According to DFT-PBE, the (11-20) surface of In2AlSb2As (P3m1) (4.4 Å film) has an EA of 3.55 eV.
At the revTPSS level, Ti_Nb in VTaNbC3 (P3m1) (sublattice concentration 1/4) (remark: doubtful: it includes the strain energy of another functional's geometry) shows an energy of substitution of -0.94 eV.
At the DFT-PBEsol level, CdO (F-43m) shows a cell volume per atom of 16.1 Å³ per atom. In the lab, CdO (Fm-3m) shows a volume of 12.94 Å³/atom (diffraction).
At the DFT-PBEsol level, the (11-20) surface of Ga4P2AsSb (R3m) (6.0 Å film) shows an EA of 4.91 eV.
According to PBEsol+D3, In4TeSSe2 (Cm) (remark: doubtful: it includes the strain energy of another functional's geometry) has an In2TeSe–In2SSe mixing energy (Cm endmembers as reference) of 10.71 meV atom⁻¹.
At the DFT-PBEsol level, a (001) surface slab of tantalum monoboride (TaB) (thickness ≈ 8 Å, Nb substituted for the outermost Ta) shows a workfunction of 3.51 eV.
At the PBE+D3(BJ) level, a two-dimensional crystal of InGaSe2 (Cm) (1 ML) (remark: doubtful) shows an EA of 4.08 eV.
According to MACE-MPA-0 (machine-learned potential), the B1 rubidium bromide (110) surface (film thickness 7.3 Å) has a specific surface energy of 0.27 J/m2.
At the DFT-PBEsol level, the Pb2CGe (11-20) surface (R3m) (film thickness 8.1 Å) (remark: doubtful: the cells may differ in a second way, such as a distortion that only some of them made, so their differences needn't come from the stated change) shows a workfunction of 3.87 eV.
According to PBE+D3(BJ), the (10-10) surface of lonsdaleite (carbon) (10.8 Å layer with hydrogen surface passivation) has an ionisation energy of 2.95 eV.
At the PET-OMAD-S (machine-learned potential) level, Ti8AlVC3N3 (P3m1) shows a formation energy per atom of -1.16 eV/atom.
According to DFT-PBE, the KInTe2 (101) surface (I4/mcm) (film thickness 5.7 Å) has a calculated band-gap energy of 1.82 eV.
At the DFT-r2SCAN level, the In2NSb (11-20) surface (R3m) (film thickness 7.8 Å) shows a workfunction of 4.27 eV.
According to DFT-PBEsol, the Pb2SeTe (110) surface (Pmc2_1) (film thickness 12.7 Å) has an ionisation energy of 4.54 eV.
At the PBE+D3(BJ) level, antimony sulfide (Sb2S3) (C2/m) shows a mean layer spacing of 8.964 Å.
At the MACE-MPA-0+D3(BJ) (machine-learned potential) level, Li_Au^{0} in LiAuI4 (P2_1/c) (relative to the pure elements, supercell of 24 atoms) shows a formation energy E_f of -1.61 eV.